- Rb3GdCl6 (P21/c, monoclinic): r2SCAN+rVV10 mean atomic volume 33.4 Å^3/atom
- ZnCo7O8 (P3m1, trigonal): r2SCAN+U mean atomic volume 11.9 Å^3/atom
- Na2BeCl4 (Pnma, orthorhombic): r2SCAN0 mean atomic volume 23.1 Å^3/atom
- ClF (P21/c): r2SCAN+rVV10 mean atomic volume 17.7 Å^3/atom
- Li3SbS4 (I-43m, cubic): r²SCAN mean atomic volume 20.2 Å^3/atom
- NaCu6As3 (Cm, monoclinic): r²SCAN mean atomic volume 17.1 Å^3/atom
- YbPdIn2 (Cmcm, orthorhombic): r²SCAN mean atomic volume 22.3 Å^3/atom
- Co5H3 (C2/m): GGA-PBE mean atomic volume 7.5 Å^3/atom
- Zr2Ti3Sn4 (P63/mcm, hexagonal): GGA-PBE mean atomic volume 20.6 Å^3/atom
- NiAs-type CrTe: GGA-PBE mean atomic volume 23.2 Å^3/atom [measured: volume 21.31 Å³/atom (diffraction)]
- K2S2O7 (C2, monoclinic): HSE mean atomic volume 19.1 Å^3/atom [measured: K2S2O7 (C2/c): volume 14.95 Å³/atom (diffraction)]
- IrS2 (Fd-3m, cubic): r²SCAN mean atomic volume 19.7 Å^3/atom [measured: IrS2 (Pnma): volume 16.54 Å³/atom (diffraction)]